According to r²SCAN+rVV10, MgSi2As2Br2 [R-3m] has an atomic volume of 24.4 A^3/atom.

According to r2SCAN, HoAl3 [R-3m, #166] has an atomic volume of 18.9 A^3/atom.

At the r²SCAN+rVV10 level, Pt3Hf4SnS16 [R-3m, #166] shows an atomic volume of 21.7 A^3/atom.

According to r²SCAN+D4, C12H14BN [P1] has an atomic volume of 9.3 A^3/atom.

At the r2SCAN level, RhVO4 (rhodium vanadate) [Cmcm, #63] shows an atomic volume of 12.0 A^3/atom.

According to r²SCAN+rVV10, CsNaY3(O2)F9 [Ama2, #40] has an atomic volume of 15.5 A^3/atom.

According to r2SCAN, Cs2NiAs2 [Cmcm, #63] has an atomic volume of 32.4 A^3/atom.

According to r2SCAN, Ba3Si4H2 [C2/c] has an atomic volume of 25.6 A^3/atom.

At the r2SCAN level, Cs5Ag2PO4 [P-42m] shows an atomic volume of 30.0 A^3/atom.

According to r²SCAN+rVV10, Li2MgCd4SiTe8 [I-4m2, #119] has an atomic volume of 32.4 A^3/atom.

At the r2SCAN level, PbBrF (lead fluorobromide) [P4/nmm, #129] shows an atomic volume of 22.5 A^3/atom. When it is measured, the volume is 22.10 Å³/atom (diffraction).

At the HSEsol level, Ga4SiSe4 [I-4, #82] shows an atomic volume of 23.6 A^3/atom.